First-principles data

DFT-r2SCAN predicts that cubic Zn₂SiSe₄ [Fd3̄m, #227] (on the lattice of Ni2SiSe4) has a theoretical band-gap energy of 0.4 eV.
DFT-HSE06 gives monoclinic ordered Sn₀.₃₇₅Ge₀.₆₂₅S [Cm, #8] (Cm order with 12% unlike pairs) a theoretical band-gap energy of 0.0 eV.
mBJ gives MgLu2O4 [Cmce] a theoretical band-gap energy of 5.8 eV.
DFT-HSE06 predicts that tetragonal CuPTe₃ [P4₂/mnm, #136] (-0.75% biaxial strain in the (001) plane) has a theoretical band-gap energy of 0.0 eV.
HSE06+D3 predicts that orthorhombic carbon disulphide (CS₂) [Pbcn, #60] has a theoretical band-gap energy of 4.1 eV.
DFT-HSE06 gives tetragonal Ni₃FeMn₂ [P4/mmm, #123] a theoretical band-gap energy of 0.0 eV.
PBEsol+DMFT predicts that rhombohedral NbMnO₃ [R3̄c, #167] has a theoretical band-gap energy of 0.0 eV.
HISS gives orthorhombic MnNiY [Pmma, #51] a theoretical band-gap energy of 0.0 eV.
DFT-HSE06 predicts that orthorhombic TaLaN₂O [Fmmm, #69] has a theoretical band-gap energy of 1.6 eV. As measured, TaLaN2O (monoclinic perovskite, C2/m) has a band gap of 1.95 eV (powder, UV-vis diffuse reflectance).
MVS gives monoclinic C₁₀H₂Cl₂O₂S₂ [P2₁/c, #14] (at 4 GPa) a theoretical band-gap energy of 0.6 eV.
DFT-PBEsol gives orthorhombic SnAg₂MgTe₄ [Ama2, #40] a theoretical band-gap energy of 0.0 eV.
DFT-HSE06 gives orthorhombic Hf₃Pb₂CaO₉ [Cmmm, #65] (at 4.5 GPa) (remark: doubtful: the k-points may have missed a band edge, or a crossing of bands) a theoretical band-gap energy of 4.3 eV.
DFT-r2SCAN gives AgPtCuAl5 [P4mm] (-0.75% uniaxial strain along [001]) a theoretical band-gap energy of 0.0 eV.
DFT-HSE06 gives Ga2AlB2P5 [R3m] (on the lattice of Ga2AlB2As5) a theoretical band-gap energy of 1.4 eV.
LAK gives monoclinic C₇H₈N₄S [P2₁, #4] (at 2 GPa) a theoretical band-gap energy of 2.7 eV.
mBJ gives tetragonal Mg₄Ca₄Si₃Ge [I4mm, #107] (+1.5% biaxial strain in the (001) plane) a theoretical band-gap energy of 0.2 eV.
DFT-PBEsol gives Hf3PtCu2Zn3 [P-62m] a theoretical band-gap energy of 0.0 eV.
DFT-HSE06 gives β-Ge3N4 [P63/m] (+3.6% shear strain between [1-100] and [11-20]) a theoretical band-gap energy of 3.8 eV.
revPBE0 gives monoclinic C₂H₉N₄O₄P [Cc, #9] (at 3 GPa) a theoretical band-gap energy of 7.2 eV.
B3PW91 gives trigonal Nb₂SrBa₃O₉ [P3̄m1, #164] (+1.2% uniaxial strain along [11-20]) a theoretical band-gap energy of 4.7 eV.
HISS+SOC gives tetragonal ordered Cd₀.₂₅Hg₀.₇₅Te [I4̄2m, #121] (-1% biaxial strain in the (100) plane) a theoretical band-gap energy of 0.3 eV.
LDA (VWN) predicts that tetragonal PbPt₂Pu₂ [P4/mbm, #127] has a theoretical band-gap energy of 0.0 eV.
DFT-HSE06 gives triclinic potassium hydrogen carbonate (KHCO₃) [P1̄, #2] a theoretical band-gap energy of 7.1 eV.
r²SCAN+rVV10 gives GaMo₂C MAX phase a theoretical band-gap energy of 0.0 eV. Experiment gives it a band gap of 0 eV (MAX phase, a metal, no gap).